DFT (PBE) predicts that cubic LaIrC in P213 has a ρ_calc of 11.17 g/cc, an energy above the convex hull of competing phases of 221 meV atom⁻¹, a cohesive energy of the solid of 6.71 eV per atom and a Fermi-level density of states of 0.50 per eV per atom. r2SCAN meta-GGA predicts that Co5H in C2221 has a net spin moment of 1.43 μ_B/atom. r2SCAN meta-GGA predicts that orthorhombic Bi2O2S in Pnma has an ion-clamped dielectric constant (r²SCAN) of 9.55. DFT (PBE) gives tetragonal MgGa in I41/a a cell volume per atom of 19.7 Å³ per atom. Measurements on MgGa (I41/a) find a volume of 19.16 Å³/atom (diffraction).